First-principles data

According to N12, vanadium manganese arsenide (VMnAs) [P4/nmm] has a density of states within about 0.4 eV of the Fermi energy of 0.771 states/eV per atom and a largest atomic spin magnetic moment of 0.896 μ_B.
At the PET-MAD-S 1.6+D3(BJ) (machine-learned potential) level, KPbSb [P63mc] (remark: without LO-TO splitting) shows a highest-frequency Γ mode without LO–TO splitting of 153 1/cm.
According to MACE-MPA-0 (machine-learned potential), ordered HgS0.5Se0.5 [I-42d] has a mean atomic volume of 29 Å³ per atom.
At the r²SCAN level, WPt2Cu [P4/mmm] (-0.75% biaxial strain in the (100) plane) shows a density of states within about 0.2 eV of the Fermi energy of 0.429 states/eV per atom, an average Fermi velocity of 5.740 10⁵ m/s, an E_strained − E_unstrained of 2.186 meV/atom and an average in-plane stress (tensile positive) of -3.416 GPa.
At the M06-SX level, beryllium cadmium zinc sulfide (Be2CdZn2S5) [R3m] shows a theoretical minimum vertical band gap of 3.411 eV.
At the PET-OMat-S (machine-learned potential) level, the Zr-Nb-Pt compound ZrNb2Pt [P4_2/mmc] (remark: without LO-TO splitting) shows a highest-frequency Γ mode without LO–TO splitting of 267 1/cm.
At the GGA-PBEsol level, TaNbGe [I4mm] shows a B0 of 192 GPa.
According to HSEsol, ordered KMg0.5Cd0.5As [P-4m2] has a theoretical minimum vertical band gap of 1.199 eV.
At the MACE-MPA-0 (machine-learned potential) level, cubic calcium metasilicate perovskite [Pm-3m] shows a mean atomic volume of 9 Å³ per atom. When CaSiO3 (P-1) is measured, the volume is 12.56 Å³/atom (diffraction).
According to SG4, Sc8Si3C3 [C2] has a formation enthalpy of -0.5 eV per atom.
According to GGA-PBEsol, strontium palladium gold silicide (SrPdAuSi2) [I-4m2] (-2.4% axial strain in the [110] direction) has a density of states within about 0.2 eV of the Fermi energy of 0.456 states/eV per atom, an E_strained − E_unstrained of 2.967 meV/atom and an axial stress under uniaxial loading (tensile positive) of -2.252 GPa.
At the rSCAN level, cesium lithium iridium bromide (Cs2LiIrBr6) [P-3m1] (remark: doubtful: it includes the strain energy of another functional's geometry) shows a formation enthalpy of -1.5 eV per atom.
According to GGA-PBEsol, InKRb2I2Br2 [P2/m] has a theoretical electronic band gap of 2.8 eV.
According to RS-DDH, barium orthosilicate (Ba2SiO4) [I4/mmm] has a theoretical minimum vertical band gap of 5.313 eV.
At the B3LYP level, Cu2SiS3 [Cmc2_1] (-2% axial strain in the [100] direction) shows a theoretical minimum vertical band gap of 2.937 eV, an E_strained − E_unstrained of 2.268 meV/atom and an axial stress under uniaxial loading (tensile positive) of -1.946 GPa. Experiment gives unstrained Cu2SiS3 (Cc) a band gap of 2.56 eV (powder).
According to HSE, the Sr-Pd-Ag compound SrPdAg4 [P-6m2] has a density of states within about 0.2 eV of the Fermi energy of 0.268 states/eV per atom.
At the r²SCAN level, ordered V2Si0.25Ge0.75 [P422] (using the Mo8SiGe3 cell parameters) shows an average nearest-neighbour interatomic distance of 2.476 angstrom and a ⟨d⟩ from the V site to its 5 NNs of 2.590 angstrom.
At the r2SCAN+rVV10 level, InGeAsS [P3m1] shows a conduction-band effective mass of 0.14 m₀.
According to rVV10, hafnium vanadium selenide (HfV4Se10) [P-3m1] has a magnetic moment per atom of 0.3 μB/atom.
At the r2SCAN+SOC level, MoTa5CN5 [P3m1] shows a formation enthalpy of -1.0 eV per atom.
According to GGA-PBEsol, Bi3SbO2Se4 [Cm] (remark: doubtful) has a static dielectric constant ε0 of 61.
At the HISS level, the V-Pd compound VPd7 [I4/mmm] (+2% axial strain in the [110] direction) shows a density of states within about 0.2 eV of the Fermi energy of 0.392 states/eV per atom, an E_strained − E_unstrained of 3.493 meV/atom and an axial stress under uniaxial loading (tensile positive) of 3.402 GPa.
According to LDA, TiRhAl2 [P-6m2] has a minimum optical phonon frequency ω_min at the Γ point (imaginary modes negative) of 133.1 1/cm.
According to HSE, 3C-silicon carbide (biaxially strained by +4.5% in the (111) plane, cell otherwise fixed) has a theoretical minimum vertical band gap of 5.296 eV. When unstrained SiC (3C, F-43m) is measured, the smallest direct gap is 6.0 eV (298 K).